Calculated properties

## Cu3VO4 (I-42m, No. 121)
HSE06 hybrid DFT results
calculated smallest valence-to-conduction band gap at the same k-point: 1.991 eV
experiment: optical gap = 1.17 eV (roughly, at an unstated temperature, by diffuse reflectance, on a powder)

## MgMnSe2 (P-4m2, No. 115), +2% (001) biaxial strain
HSE12 results
total magnetic moment per atom: 1.25 Bohr magnetons per atom

## Ta2SnSi3C6 (P1, No. 1), lattice parameters set to Ge2SnSi3C6 values
HSEsol results
calculated energy band gap: 0.00 eV

## CaO2 (C2/c, No. 15)
GW (G0W0 from PBE) results
calculated energy band gap: 6.09 eV

## Fe6CGe2 (P-62m, No. 189)
DFT-LDA results
remark: doubtful: it includes the strain energy of another functional's geometry
ΔEf: -0.06 eV per atom

## Mn3PtPdNi7 (Pmmm, No. 47)
SOGGA results
total magnetic moment per atom: 1.17 Bohr magnetons per atom

## Sc2Al2GaN5 (R-3m, No. 166)
GW (G0W0 from HSE06) results
calculated smallest valence-to-conduction band gap at the same k-point: 3.783 eV

## HfTe2 (P6_3mc, No. 186)
DFT-LDA results
remark: doubtful: it includes the strain energy of another functional's geometry
ΔEf: -0.78 eV per atom